First-principles data

r2SCAN+rVV10 run on CdSb2O6 (#136) finished: average volume per atom = 12.2 Å³ per atom
DFT-PBEsol run on Ca2SnGeN4 (#82) finished: average volume per atom = 14.3 Å³ per atom
r2SCAN+rVV10 run on LaBi22MoAs8Se24 (#1) finished: average volume per atom = 29.6 Å³ per atom
r2SCAN+rVV10 run on sulvanite Cu3NbS4 finished: average volume per atom = 20.1 Å³ per atom [experiment: volume = 20.80 Å³/atom (294 K, diffraction)]
DFT-r2SCAN run on CaTi4O6 (#63) finished: average volume per atom = 10.2 Å³ per atom
r2SCANh run on Ca6MgCu5PbP5 (#189) finished: average volume per atom = 20.0 Å³ per atom
DFT-HSE06 run on NaGeS2 (#2) finished: average volume per atom = 25.3 Å³ per atom
DFT-r2SCAN run on Ga20Nb4PO39N (#1) finished: average volume per atom = 11.2 Å³ per atom
DFT-r2SCAN run on GdSc15O24 (#5) finished: average volume per atom = 12.1 Å³ per atom
r2SCAN+rVV10 run on PS (#14) finished: average volume per atom = 24.0 Å³ per atom [experiment: PS (C2/c): volume = 23.57 Å³/atom (diffraction)]
DFT-r2SCAN run on Li4Zr4O3 (#166) finished: average volume per atom = 13.0 Å³ per atom
DFT-r2SCAN run on kyanite (Al2SiO5) finished: average volume per atom = 9.2 Å³ per atom [experiment: volume = 9.19 Å³/atom (diffraction)]
DFT-r2SCAN run on Hf5MoN6 (#12) finished: average volume per atom = 11.4 Å³ per atom
DFT-r2SCAN run on V13S24 (C2/m) finished: average volume per atom = 23.0 Å³ per atom
r2SCAN+rVV10 run on CsNaSi2 (I41/acd) finished: average volume per atom = 36.0 Å³ per atom
r2SCANh run on La2ZnO2Te2 (#137) finished: average volume per atom = 23.7 Å³ per atom
DFT-r2SCAN run on Al2SiC (#166) finished: average volume per atom = 12.6 Å³ per atom
DFT-HSE06 run on LiVSiO4 (#62) finished: average volume per atom = 9.9 Å³ per atom
r2SCAN+rVV10 run on In2Ge2O7 (#14) finished: average volume per atom = 12.7 Å³ per atom [experiment: In2Ge2O7 (C2/m): volume = 12.54 Å³/atom (diffraction)]
r2SCAN+rVV10 run on Ca2La3Si3 (P63/mcm) finished: average volume per atom = 28.6 Å³ per atom
DFT-r2SCAN run on TaMoN (#129) finished: average volume per atom = 12.3 Å³ per atom [experiment: volume = 12.34 Å³/atom (diffraction)]
DFT-r2SCAN run on ScTaS (#129) finished: average volume per atom = 18.2 Å³ per atom
r2SCAN+rVV10 run on triclinic NbS3 finished: average volume per atom = 19.2 Å³ per atom
r2SCAN+rVV10 run on Mg3Te2Se (Cmc21) finished: average volume per atom = 30.7 Å³ per atom